First-principles data

revPBE gives monoclinic GaSe2Tl [C2/c] (remark: it relaxed far from the starting structure) a cell length a of 11.182 angstrom, a b lattice parameter of 11.240 angstrom, a lattice parameter c of 16.742 angstrom and an angle between the a and c axes of 100.30 degrees. Experimentally, GaSe2Tl (C2/c) has a = 10.772, b = 10.771, c = 15.636 Å (monoclinic layered, literature crystal structure, on the paper's own axes).
AM05 gives orthorhombic BaHgSe2 [Pmc2_1] a cell length a of 4.382 angstrom, a b lattice parameter of 14.845 angstrom and a lattice parameter c of 7.599 angstrom. Measurements on it find a = 4.358, b = 14.881, c = 7.59 Å (153 K, diffraction, on the paper's own axes).
vdW-DF-cx predicts that B2 RhGa [Pm-3m] has a cell length a of 3.003 angstrom. Measurements on it find a = 3.01 Å (CsCl type).
PBE0 predicts that Lu2O3 [Ia-3] has a cell length a of 10.393 angstrom. In the lab, it shows a = 10.37 Å (cubic).
LDA predicts that EuIn2As2 [P63/mmc] has a cell length a of 4.171 angstrom and a lattice parameter c of 17.204 angstrom. Experiment gives EuIn2As2 (P63/mmc) a = 4.207, c = 17.889 Å (hexagonal, single crystal, 90 K).
optB88-vdW predicts that hexagonal BaSn5 [P6/mmm] has a cell length a of 5.463 angstrom and a lattice parameter c of 7.138 angstrom. Measurements on it find a = 5.37, c = 7.097 Å (hexagonal, single crystal, 300 K, single-crystal X-ray diffraction).
HSE06+D3 predicts that MoSi2-type Al2Os has a cell length a of 3.112 angstrom and a lattice parameter c of 8.196 angstrom. As measured, it has a = 3.162, c = 8.302 Å.
optB88-vdW gives trigonal Ca3Ga3O14Si2Ta [P321] a cell length a of 8.146 angstrom and a lattice parameter c of 5.004 angstrom. Measurements on Ca3Ga3O14Si2Ta (P321) find a = 8.11, c = 4.983 Å (single crystal, single-crystal X-ray diffraction).